beta′-AgZn (space group Pm-3m) / PET-MAD-S 1.6 (machine-learned potential) / volume 15.6 A^3/atom [experiment: volume 15.72 Å³/atom (diffraction)]
LaAgTi2O6 (space group P4/mmm), +2.4% biaxial strain in the (001) plane / PBEsol+U (remark: doubtful) / hole eff. mass (directional harmonic avg.) 1.592 mₑ
TiTaRu2 (space group P4/mmm) / MACE-MPA-0 (machine-learned potential) / lowest zone-center optical phonon frequency (negative if imaginary) 99.42 cm-1
Cu6InSn (space group P4/mmm), on the lattice of Ag6InSn / BLYP (remark: doubtful) / density of states N(E) averaged over approximately E_F ± 0.2 eV 0.412 states/eV per atom
Fe2PdNiB2 (space group Fmm2) / revPBE (remark: doubtful: it includes the strain energy of another functional's geometry) / formation energy per atom -0.12 eV per atom
TiS2 (space group P-3m1), -3% biaxial strain in the (0001) plane / GFN1-xTB (tight binding) (remark: doubtful: it relaxed to a cell whose proportions differ from the given one's by over 8%) / lowest zone-center optical phonon frequency (negative if imaginary) 236.6 cm-1
Mg2CdCaS4 (space group Cm) / SCAN / m_e* 0.28 mₑ
Co2Ni3CuAl6 (space group Cm) / PET-OMat-S (machine-learned potential) / volume 12.1 A^3/atom
Nb2MoN3 (space group P-3m1) / DFT-PBE / calculated energy gap 0.00 eV
TiOHCl (space group Pmm2), +0.8% biaxial strain in the (001) plane / DFT (LDA) / density of states N(E) averaged over approximately E_F ± 0.2 eV 0.605 states/eV per atom / average band velocity magnitude at E_F 1.762 10⁵ m/s / spin polarization near the Fermi level -18.78 % / maximum spin magnetic moment on a single atom 0.164 μB
Sr2VMoO6 (space group Fm-3m) / DFT-PBEsol (remark: not the ground state; doubtful) / calculated energy gap 0.00 eV
In3AlP2Bi2 (space group R3m), on the lattice of In3AlP2Sb2 / DFT-PBEsol / avg. NN distance r_NN 2.605 Å / average Bi-site bond length (4 nearest neighbors) 2.772 Å
Sc2InAl2N5 (space group C2/m) / PET-OMat-S (machine-learned potential) / volume 10.7 A^3/atom
RuTiS4 (space group Cmmm) / DFT-PBEsol / volume 17.9 A^3/atom
orthorhombic YCrO3, +1% biaxial strain in the (100) plane / DFT-r2SCAN (remark: not the ground state; doubtful: the result may have an error that comes from the set-up or the analysis) / m_e* 1.45 mₑ
RuMo (space group P-6m2), on the lattice of RuIr / DFT (LDA) / basal-plane ρλ 5.018 10⁻¹⁶ Ω m² / bulk resistivity × MFP, c direction 6.431 10⁻¹⁶ Ω m²